{"compound": "rhombohedral Ga4In3P6As", "space_group": "R3m", "system": "+3% equibiaxial strain in (0001)", "method": "PET-OMAD-S (machine-learned potential)", "strain energy per atom [meV/atom]": 17.35, "mean biaxial stress (tension positive) [GPa]": 3.937}
{"compound": "cubic HfSi3C4", "space_group": "P-43m", "system": "Imm2 ordering, 50% unlike pairs", "method": "GW (G0W0 from r2SCAN)", "computed band gap [eV]": 2.15}
{"compound": "monoclinic Pb3Rb2Te5", "space_group": "C2/m", "system": "in the unit cell of Rb2Ge3Te5", "method": "DFT (r2SCAN)", "Debye characteristic temperature from elastic data [K]": 106.8}
{"compound": "Pt3Ni2GeSi4", "space_group": "Amm2", "method": "SevenNet-0 (machine-learned potential)", "remark": "doubtful: it relaxed to a cell whose proportions differ from the given one's by over 8%", "lowest q = 0 optical phonon frequency ν_opt (minus sign if imaginary) [1/cm]": -46.37}
{"compound": "monoclinic Y5CsS8", "space_group": "C2/m", "system": "-2.4% equibiaxial strain in (001)", "method": "PET-OMat-S (machine-learned potential)", "strain energy per atom [meV/atom]": 9.738, "mean biaxial stress (tension positive) [GPa]": -2.393}
{"compound": "monoclinic AgC5N6H3", "space_group": "P21/c", "system": "[001] axis strained by +2.4%, remaining dimensions unchanged", "method": "r2SCAN+rVV10+SOC", "computed minimum direct energy gap [eV]": 1.883}
{"compound": "cubic Tl6Zr", "space_group": "Fm-3m", "system": "in the unit cell of ZrIn6", "method": "PET-MAD-S 1.6 (machine-learned potential)", "longitudinal wave velocity of the polycrystalline aggregate [km/s]": 2.902, "vt (polycrystal) [km/s]": 1.458, "Debye characteristic temperature from elastic data [K]": 166.1}
{"compound": "Hf2Co", "space_group": "I4/mcm", "method": "PET-OMat-S (machine-learned potential)", "volume [Å³ per atom]": 18.0}
{"compound": "cubic AlCr6P", "space_group": "Pm-3", "method": "HSEsol", "volume [Å³ per atom]": 10.8}
{"compound": "FeIn2S4", "space_group": "I-4", "method": "hybrid DFT (HSE06)", "highest spin moment of any atom [μ_B]": 3.474}
{"compound": "trigonal Mn2TiSe6", "space_group": "P-3m1", "method": "r2SCAN+rVV10", "lattice constant a [Å]": 3.558, "lattice constant c [Å]": 17.62, "ρ [g cm⁻³]": 5.431, "average nearest-neighbour interatomic distance [Å]": 2.506, "shortest Ti nearest-neighbour distance [Å]": 2.555, "longest Ti bond length in the first coordination shell [Å]": 2.555}
{"compound": "orthorhombic Ta2Se5", "space_group": "Cmmm", "method": "DFT (PBEsol)", "volume [Å³ per atom]": 27.6}
{"compound": "cubic In2Pd", "space_group": "Fm-3m", "method": "hybrid DFT (HSE06)", "ΔHf [eV atom⁻¹]": -0.54}
{"compound": "rhombohedral Al2MgSiO6", "space_group": "R-3", "method": "optB88-vdW", "me* [m₀]": 0.39}
{"compound": "ZrV2C2", "space_group": "R-3m", "method": "PET-OMAD-S (machine-learned potential)", "volume [Å³ per atom]": 11.5}
{"compound": "Zn2V3MnO8", "space_group": "R-3m", "system": "+1.5% biaxial strain in the (0001) plane, other dimensions held", "method": "BEEF-vdW", "net spin moment [Bohr magnetons per atom]": 0.71}
{"compound": "NbW3S4Se4", "space_group": "Imm2", "method": "r2SCAN+SOC", "average DOS within approximately ±0.4 eV of the Fermi level [states/eV per atom]": 0.291}
{"compound": "Cu4Ba2SrCaBi4", "space_group": "C2/m", "method": "SevenNet-0 (machine-learned potential)", "volume [Å³ per atom]": 29.0}
{"compound": "monoclinic Sn2VSe6", "space_group": "C2/m", "method": "N12-SX", "remark": "doubtful: the k-mesh, or the interpolation on it, may be too coarse", "net spin moment [Bohr magnetons per atom]": 0.13}
{"compound": "orthorhombic NaHCl2", "space_group": "Pnnm", "method": "DFT (r2SCAN)", "me* [m₀]": 0.42}
{"compound": "monoclinic C14H8O2", "space_group": "P21/c", "method": "DFT (r2SCAN)", "remark": "doubtful", "harmonic average of the effective mass of holes over crystal directions [m₀]": 7.458}
{"compound": "tetragonal NiOsSc2", "space_group": "P4/mmm", "method": "DFT (r2SCAN)", "single-crystal elastic constant C33 [GPa]": 234.7, "single-crystal elastic constant C44 [GPa]": 58.69, "νH": 0.288, "longitudinal wave velocity of the polycrystalline aggregate [km/s]": 5.143, "vt (polycrystal) [km/s]": 2.808, "Debye characteristic temperature from elastic data [K]": 369.5}
{"compound": "rhombohedral TbNaSe2", "space_group": "R-3m", "method": "DFT (PBEsol)", "volume [Å³ per atom]": 25.2}
{"compound": "rhombohedral NiPt", "space_group": "R-3m", "system": "magnetic moments reversed on every other (0001) plane", "method": "DFT (PBEsol)", "average DOS within approximately ±0.4 eV of the Fermi level [states/eV per atom]": 1.782, "highest spin moment of any atom [μ_B]": 0.425, "E − E(FM start) [meV per Ni atom]": 46.33, "observed": "Ni0.5Pt0.5 (alloy, Fm-3m): ordered moment 0.28 μB (for Ni, magnetic diffuse neutron scattering)"}